First-principles data

| crystal | symmetry | case | functional | remark | result | experimental value |
|---|---|---|---|---|---|---|
| CdO | P63/mmc | - | PET-OMat-S (machine-learned potential) | - | volume 16.1 Å³/atom | CdO (Fm-3m): volume = 12.94 Å³/atom (diffraction) |
| Mn3Sn | P63/mmc | Be_Sn center, 1-in-6 replacement | PBEsol | - | lattice constant a 5.278 Å; lattice constant c 4.204 Å; mean distance from the doped site to its 12 nearest neighbours 2.537 Å; change in volume per atom -4.276 % | - |
| ZrNi2Cu | I4/mmm | (100) surface, 7.6 Å film | r2SCAN | - | density of states within about 0.2 eV of the Fermi level 0.836 states/eV per atom | - |
| ScInS2 | P63/mmc | (11-20) slab, 3.7-Å-thick slab | r2SCAN | - | surface energy 0.46 J/m2 | - |
| W4Mo4Cr | Fmmm | (001) surface, 13.2 Å film | HSE06 | - | calculated band gap 0.00 eV | - |
| tetragonal BaO2 | - | Si_O center, 1-in-16 replacement | r2SCAN | - | net spin moment of the cell 2 μB | - |
| CsGeO6I | P312 | I_i^{0} center, 27-atom supercell | r2SCAN | - | largest shift of a host atom 0.916 Å | - |
| bcc Au | - | (311) slab, 12.2-Å-thick slab | r2SCAN | - | work function 5.25 eV | Au (phase not stated): work function = 5.1 eV (measured in UHV) |
| HgAsP | P3m1 | (11-20) slab, 7.0-Å-thick slab | r2SCAN | - | ionization potential 4.80 eV | - |
| Sr5CaAs4P2 | Amm2 | - | HSE06 | - | energy of mixing from Ca3As2P and Sr3As2P in the P-62m structure 5.009 meV/atom | - |
| Cd2SSe | Pm | - | DD-RSH-CAM | - | calculated widest gap near the Fermi level 2.058 eV; calculated gap between filled and empty levels 2.058 eV | - |
| ScInAl2N4 | Pmm2 | Cd_Al center (site 1 of 2), 1-in-8 replacement | LDA | doubtful: it includes the strain energy of another functional's geometry | substitution energy 5.31 eV | - |
| LaBr3 | - | (0001)-oriented film, approximately 11 Å thick, with I on the outermost Br sites | HSEsol | - | calculated band gap 3.81 eV | - |
| TiWCu | P4/nmm | (100) surface, 4.7 Å film | HSE06 | - | density of states within about 0.2 eV of the Fermi level 0.459 states/eV per atom | - |
| Ta3W2Al6 | Cmmm | - | PBEsol | - | density of states within about 0.4 eV of the Fermi level 0.487 states/eV per atom | - |
| TaNb15 | Cmmm | neutral Ta-on-Nb antisite (site 2 of 7), 32-atom cell, Nb-rich | r2SCAN | doubtful: the reference from which the result counts may be unsound | formation energy 0.08 eV | - |